AgMoSi<sub>2</sub> [P4mm] by r2SCAN (remark: the magnetic order is undecided) => largest local moment 0.30 Bohr magnetons, magnetization 0.04 T, magnitude of the spin polarization at the Fermi level 45 %, E(lowest non-FM order) − E(FM) 0.0 meV per magnetic atom
PtCoFe<sub>2</sub> [P4/mmm] by r2SCAN => largest local moment 3.19 Bohr magnetons, magnetization 0.00 T, magnitude of the spin polarization at the Fermi level 0.00 %, E(lowest non-FM order) − E(FM) -4 meV per magnetic atom
La<sub>3</sub>B<sub>2</sub> [Pm] by r2SCAN => largest local moment 0.26 Bohr magnetons, magnetization 0.03 T, magnitude of the spin polarization at the Fermi level 4 %
CoSiTe4 [Cmcm] by r2SCAN+rVV10 (remark: the magnetic order is undecided) => largest local moment 0.44 Bohr magnetons, magnetization 0.02 T, magnitude of the spin polarization at the Fermi level 47 %, E(lowest non-FM order) − E(FM) 2.3 meV per magnetic atom
Ta<sub>2</sub>In<sub>2</sub>O<sub>5</sub> [C2/m] by r2SCAN (remark: the magnetic order is undecided) => largest local moment 0.11 Bohr magnetons, magnetization 0.04 T, magnitude of the spin polarization at the Fermi level 68 %
WCrF<sub>6</sub> [P2<sub>1</sub>/m] by r2SCAN+U => largest local moment 2.37 Bohr magnetons, magnetization 0.00 T, E(lowest non-FM order) − E(FM) -10 meV per magnetic atom
Ir<sub>3</sub>Ru<sub>2</sub>Ti<sub>3</sub>Si<sub>2</sub>O<sub>20</sub> [Cmm2] by r2SCAN+U (remark: the magnetic order is undecided) => largest local moment 0.91 Bohr magnetons, magnetization 0.09 T, E(lowest non-FM order) − E(FM) 0.0 meV per magnetic atom
Li6TiSi [R-3m] by r2SCAN (remark: the magnetic order is undecided) => largest local moment 0.61 Bohr magnetons, magnetization 0.07 T, magnitude of the spin polarization at the Fermi level 17 %, E(lowest non-FM order) − E(FM) 2 meV per magnetic atom
Ni<sub>4</sub>MoP [Pmma] by r2SCAN (remark: the magnetic order is undecided) => largest local moment 0.82 Bohr magnetons, magnetization 0.15 T, magnitude of the spin polarization at the Fermi level 18 %, E(lowest non-FM order) − E(FM) 1 meV per magnetic atom
CuFeO<sub>2</sub> (copper(I) ferrite) [Pca2<sub>1</sub>] by r2SCAN+U => largest local moment 3.67 Bohr magnetons, magnetization 0.00 T, E(lowest non-FM order) − E(FM) -174 meV per magnetic atom; vs experimental value: CuFeO2 (delafosite, R-3m): ordered moment = 4.4 μB (for Fe); CuFeO2 (delafossite, rhombohedral, R-3m): saturation moment per atom = 1.25 μB (powder, in a saturating field, 8 K, pulsed-field magnetization)
ScPdZnF<sub>7</sub> [P-1] by r2SCAN => largest local moment 1.40 Bohr magnetons, magnetization 0.00 T, E(lowest non-FM order) − E(FM) -27 meV per magnetic atom
K<sub>2</sub>Fe<sub>2</sub>VO<sub>9</sub>P [C2/m] by r2SCAN+U => largest local moment 3.95 Bohr magnetons, magnetization 0.00 T, E(lowest non-FM order) − E(FM) -27.2 meV per magnetic atom